First-principles data

Compound	Symmetry	Case	Method	Remark	Result	experiment
Ti2NiAu	P4mm	(110) surface, 6.7 Å film	BEEF-vdW	-	work function 4.48 eV	-
Mo₆NbTi	P4/mmm	-	r2SCAN meta-GGA	-	lattice constant a 4.477 Å; lattice constant c 6.332 Å	-
Al₃InPAs₃	R3m	-	HISS	-	theoretical band gap 2.38 eV	-
Ni₂Co	Immm	-	MEAM (force field)	-	shear modulus (Hill average) 91.80 GPa; Young's modulus (Hill average) 239.2 GPa; Poisson's ratio (Hill average) 0.303; longitudinal speed of sound in a polycrystal 6.048 km/s; transverse speed of sound in a polycrystal 3.217 km/s; elastic Debye temperature 481.2 K	-
Al₁₂CoMn	Amm2	neutral Mn antisite on the Al site (MnAl) (next to 9 Al and 2 Co), 42-atom simulation cell	r2SCAN+rVV10	doubtful	density of states within about 0.4 eV of the Fermi level 0.304 states/eV per atom; spin polarisation near the Fermi level -5.72 %; net spin moment of the cell 4.288 μB; largest spin moment on one atom 3.669 μB	-
Lu₈O₈H₅F₃	R3m	-	DFT (PBEsol)	-	formation energy -2.86 eV/atom	-
LaPdGa4	Cmcm	-	PET-OMat-S (machine-learned potential)	-	volume 19.9 Å³/atom	-
Ge3C2	I-4m2	In substituting for Ge (site 1 of 4), 8.33% In	DFT-LDA	-	density of states within about 0.4 eV of the Fermi level 0.089 states/eV per atom	-
Fr4Zn2Cd2SbAs3	Imm2	-	DFT (PBEsol)	-	energy of mixing from Fr2ZnCdAs2 and Fr2ZnCdSb2 in the P-6m2 structure 21.75 meV/atom	-
Bi₄RhLa₂	P4̄m2	Pb on the Bi site (PbBi) (site 2 of 3), substitution level 1/16	TM	doubtful: it includes the strain energy of another functional's geometry	substitution energy 0.44 eV	-
GaP (001) surface	P4₂/mnm	7.7 Å thick	DFT (PBEsol)	-	theoretical band gap 1.44 eV	bulk GaP (zincblende, F-43m): band gap 2.3 eV (300 K)
B₃Si	Imma	S on the Si site (SSi) (site 2 of 2), substitution level 1/8	DFT-LDA	-	theoretical widest gap near the Fermi level 0.706 eV; theoretical gap between filled and empty levels 0.706 eV	undoped B3Si (Imma): band gap 2.0 eV (diffuse reflectance)
Si₈C₇Ge	F4̄3m	neutral C antisite on the Si site (CSi) (4-fold site), 64-atom supercell, referenced to the pure elements	DFT (PBEsol)	-	formation energy 4.93 eV	-
Al₄Nb₂Y	I4/mmm	-	DFT (PBEsol)	doubtful: the average over energy may be far from the value at the Fermi level itself, and can even change the other way	density of states within about 0.4 eV of the Fermi level 0.607 states/eV per atom	-
Zn₃AsBr₂I	Pm	neutral Br-site vacancy (VBr) (3-fold site), 28-atom simulation cell	DFT (PBEsol)	-	mean outward shift of the defect site's first shell of neighbours 0.056 Å; largest shift of a host atom 0.096 Å	-
GeBi₂Se₄	R3m	sheet, number of layers: 1	rev-vdW-DF2	-	formation energy -0.27 eV/atom	-
Sr₂N₂Cl	C2/c	-	HSE06 hybrid DFT	-	density of states within about 0.2 eV of the Fermi level 0.145 states/eV per atom	-
SnAuPd₄Cu₂	Amm2	-	r2SCAN meta-GGA	-	formation energy -0.28 eV/atom	-
Cu₆Co₃TiZr₂	Fmmm	-	r2SCAN meta-GGA	-	density of states within about 0.4 eV of the Fermi level 0.380 states/eV per atom; shear modulus (Hill average) 53.26 GPa; Young's modulus (Hill average) 144.6 GPa; energy of mixing from ZrCoCu2 and TiCoCu2 in the I4/mmm structure 9.241 meV/atom; Poisson's ratio (Hill average) 0.358; longitudinal speed of sound in a polycrystal 5.340 km/s	-
ZrSe2	P63mc	sheet, 1 layer	HSE06+D3	-	electron effective mass 0.38 m_e	-
AlB2-type VB2	P6/mmm	Br substituting for B, 1 in 16	GAM	-	substitution energy 13.66 eV	-
Ba4Si3GeN8	P-4	-	TASK	-	onset of strong absorption (10 per μm) 4.179 eV; reflectance at 589 nm 14.68 %; refractive index at 589 nm 2.242; extinction coefficient at 589 nm 0.000; refractive index at 193 nm 2.564; extinction coefficient at 193 nm 0.898	-
AlNi₄U	F4̄3m	-	DFT (PBEsol)	-	density of states within about 0.4 eV of the Fermi level 1.661 states/eV per atom	-
MnPbZnMgO₆	R3	-	HSE06 hybrid DFT	doubtful: it includes the strain energy of another functional's geometry	energy of mixing from Mg2PbMnO6 and Zn2PbMnO6 in the R3 structure 7.181 meV/atom	-
Ta₃Hf₂ (001) surface	C2/m	8.7 Å thick	r2SCAN meta-GGA	-	theoretical band gap 0.00 eV	-
HgSnCs₂Br₆ (101̄0) surface	R3̄	9.2 Å thick	r2SCAN+rVV10	doubtful: it includes the strain energy of another functional's geometry	surface energy 0.17 J/m2	-
TiSc₂N₃	I4/mmm	B on the N site (BN) (next to 5 Sc and 1 Ti), substitution level 1/15	DFT (PBEsol)	-	density of states within about 0.4 eV of the Fermi level 0.190 states/eV per atom	-
Cu₃Sr₂O₅	Cmmm	In on the Cu site (InCu) (site 1 of 2), substitution level 1/12	PET-MAD-S 1.6 (machine-learned potential)	-	substitution energy -0.52 eV	-
KAuS3	C2/c	(001) surface, 3.4 Å film	HSE06 hybrid DFT	-	electron affinity 2.23 eV	-
SrGe2	Pnma	neutral Ge vacancy (site 3 of 3), 24-atom cell	DFT (PBEsol)	-	theoretical gap between filled and empty levels 0.024 eV	-
Zn₂HfMg	Fm3̄m	In on the Zn site (InZn), substitution level 1/16	r2SCAN+SOC	-	substitution energy 0.53 eV	-
CrCuO₂	Cmcm	neutral Cu-site vacancy (VCu), 32-atom supercell, referenced to the pure elements	vdW-DF2	doubtful: it includes the strain energy of another functional's geometry	formation energy 0.60 eV	-